Calculated properties

r2SCAN shifted to the HSE06 gap run on CaNb2O6 (#12) finished: n(0) = 2.00, high-frequency dielectric constant = 4.00, refractive index n (λ = 589 nm) = 2.04, optical anisotropy Δn in the long-wavelength limit = 0.150, Δn at 589 nm = 0.163, Vd = 34; vs experiment: CaNb2O6 (Pbcn): refractive index = 2.19 (along c, immersion in S-Se melts)
r2SCAN run on Ca2YS3 (#71) finished: Bader volume averaged over Ca sites = 13.1 Å^3, Bader volume averaged over Y sites = 15.4 Å^3, Bader volume averaged over S sites = 30.4 Å^3
r2SCAN run on LaFe2Ga2B (#123) finished: ε1 at 633 nm = 3.1, imaginary part of the dielectric function at 633 nm = 18
r2SCAN run on CaIn6Sn5 (Immm) finished: avg. Bader charge (Ca) = 1.35 e, avg. Bader charge (In) = -0.05 e, avg. Bader charge (Sn) = -0.21 e
r2SCAN run on La6RuPt3 (#14) finished: first-neighbor distance r(La–Ru) = 2.74 Å, first-neighbor distance r(La–Pt) = 2.87 Å
r2SCAN run on La2Rh3Sn5 (#72) finished: D(EF) = 0.48 per eV per atom
r2SCAN+U run on BiCrAsO6 (#5) finished: avg. Bader charge (Bi) = 2.13 e, avg. Bader charge (Cr) = 2.08 e, avg. Bader charge (As) = 2.87 e, avg. Bader charge (O) = -1.18 e
r2SCAN+SOC run on RaSi6N8 (#44) finished: spin splitting of the valence band = 1 meV, energy separation of the spin-split conduction bands = 0.00 meV